Computed values

Crystal & Symmetry & Case & experiment & Functional & Remark & Result \\
\hline
orthorhombic HfCu$_{2}$BaS$_{4}$ & I222 & under uniaxial strain of +1.2% in the [100] direction & - & evGW0@r²SCAN & - & theoretical smallest direct gap 2.706 eV \\
rock salt InAs & - & under uniaxial strain of -4.5% in the [110] direction & unstrained InAs (zinc blende, F-43m): highest zone-centre phonon 218.7 cm⁻¹ (300 K, micro-Raman backscattering) & GFN1-xTB (tight binding) & without LO-TO splitting & highest zone-center phonon frequency 214 cm⁻¹ \\
tetragonal Zn$_{2}$Ru$_{2}$YC & P4/mmm & - & - & DFT (PBEsol) & - & lowest optical phonon at the zone centre (negative if imaginary) 117.9 cm⁻¹ \\
monoclinic SnGeO$_{2}$ & P2$_{1}$ & - & - & DFT-LDA & - & highest zone-centre vibration of the computed cell 500.3 cm⁻¹; energy of mixing from SnO and GeO in the P213 structure -6.076 meV/atom \\
rhombohedral Al$_{4}$ZnCdO$_{8}$ & R3m & - & - & Hartree-Fock & - & volume 10.0 Å³ per atom \\
rhombohedral In$_{2}$Rh$_{3}$Sc$_{2}$ & R$\bar{3}$m & - & - & DFT (PBEsol) & - & lowest optical phonon at the zone centre (negative if imaginary) 87.17 cm⁻¹; resistivity from phonons at 300 K (in the basal plane) 13.95 μΩ cm; resistivity from phonons at 300 K (along c) 12.51 μΩ cm; electron-phonon coupling constant λ 0.202; electrons' mean free path at 300 K 12.34 nm \\
orthorhombic CuRb$_{3}$I$_{2}$ & Immm & (001) in-plane biaxial strain of +1.5% & - & r2SCAN meta-GGA & - & energy relative to the unstrained cell 1.184 meV/atom; mean in-plane stress, positive in tension 0.252 GPa \\
tetragonal CuPd$_{2}$Sc & I4/mmm & - & - & PET-OMat-S (machine-learned potential) & - & elastic constant C44 71.78 GPa; Poisson's ratio (Hill average) 0.325; longitudinal speed of sound in a polycrystal 4.864 km/s; transverse speed of sound in a polycrystal 2.479 km/s; elastic Debye temperature 331.5 K \\
orthorhombic W$_{2}$Nb$_{3}$ & Fmmm & - & - & DFT (PBEsol) & - & density of states within about 0.4 eV of the Fermi level 0.859 states/eV per atom; highest zone-centre vibration of the computed cell 248.0 cm⁻¹ \\
rhombohedral BiSr$_{2}$Cl & R$\bar{3}$m & - & - & BEEF-vdW & - & hole mass (harmonic mean over directions) 0.346 m_e; shear modulus (Hill average) 9.62 GPa; Young's modulus (Hill average) 24.84 GPa; elastic constant C11 39.91 GPa; elastic constant C12 17.70 GPa \\
V2RhGa & P4/mmm & - & - & MACE-MPA-0 (machine-learned potential) & - & volume 13.8 Å³ per atom \\
LaFeIrSi2 & I-4m2 & - & - & MACE-MPA-0 (machine-learned potential) & - & formation energy -0.85 eV per atom \\
orthorhombic Na$_{2}$KAs & Pmmn & - & - & DFT (PBEsol) & - & bulk modulus 16 GPa \\
LaTi2Ni & P4/mmm & - & - & vdW-DF-cx & - & theoretical band gap 0.00 eV \\
CaZn3Ga & I4mm & - & - & DFT (PBEsol) & - & elastic constant C33 100.4 GPa; elastic constant C44 31.12 GPa; Drude plasma energy (mean over directions) 6.739 eV; Drude plasma energy (in the basal plane) 6.535 eV; Drude plasma energy (along c) 7.129 eV; resistivity times mean free path, ρλ (mean over directions) 9.912 10⁻¹⁶ Ω m² \\
HgMg3Se3Te & P3m1 & - & - & r2SCAN meta-GGA & - & theoretical smallest direct gap 0.995 eV \\
Ba4SbTe2Br & I4/mmm & - & - & DFT (PBEsol) & - & theoretical band gap 0.48 eV \\
Mg4Au4GaSn3 & P-43m & - & - & r2SCAN meta-GGA & - & density of states within about 0.4 eV of the Fermi level 0.326 states/eV per atom \\
tetragonal AlZnTi$_{2}$ & I4/mmm & - & - & DFT (PBEsol) & - & lowest optical phonon at the zone centre (negative if imaginary) 187.8 cm⁻¹; resistivity from phonons at 300 K (in the basal plane) 17.82 μΩ cm; resistivity from phonons at 300 K (along c) 43.56 μΩ cm; electron-phonon coupling constant λ 0.390; electrons' mean free path at 300 K 4.852 nm \\
Cd2Ni3Si & R-3m & on the lattice of Mg2Ni3Si & - & DFT (PBEsol) & - & density of states within about 0.2 eV of the Fermi level 0.398 states/eV per atom \\
monoclinic AuRbCsSb & P2$_{1}$/m & in the CsRbAgSb lattice & - & DFT (PBEsol) & doubtful & mean electronic relative permittivity 7.536; long-wavelength refractive index (mean over directions) 2.745 \\
rhombohedral In$_{2}$SeS & R3m & - & - & r²SCAN+D3(BJ) & - & volume 27.9 Å³ per atom \\
In3AlPSb3 & R3m & - & - & r2SCAN meta-GGA & - & volume 31.2 Å³ per atom \\
Sr2Sn4Te5S & C2/m & - & - & optB88-vdW & - & formation energy -0.84 eV per atom \\
Rh3Al5 & P4mm & - & - & DFT (PBEsol) & without LO-TO splitting & highest zone-center phonon frequency 366 cm⁻¹ \\
cubic GaCuPtIr & F$\bar{4}$3m & - & - & HSE06 hybrid DFT & - & elastic constant C44 115.9 GPa; Poisson's ratio (Hill average) 0.343; longitudinal speed of sound in a polycrystal 4.605 km/s; transverse speed of sound in a polycrystal 2.253 km/s; elastic Debye temperature 315.8 K \\
BaRaPb2F8 & P4/mmm & - & - & PET-MAD-S 1.6 (machine-learned potential) & - & bulk modulus 65 GPa \\
K2PbSb2 & Ibam & - & - & PET-MAD-S 1.6 (machine-learned potential) & - & volume 42.7 Å³ per atom \\
rhombohedral MgLiSeI & R3m & - & - & PBEsol+D3 & - & formation energy -1.30 eV per atom \\
SiSeSF5 & Cm & - & - & DFT-LDA & doubtful: it includes the strain energy of another functional's geometry & energy of mixing from SiSe2F5 and SiS2F5 in the C2/m structure -6.172 meV/atom \\
HgZn3SeTe3 & Pmm2 & - & - & r2SCAN meta-GGA & doubtful & hole mass (harmonic mean over directions) 0.461 m_e \\
monoclinic TaTi$_{2}$GeSi$_{5}$ & C2 & - & - & optB88-vdW & - & volume 14.9 Å³ per atom \\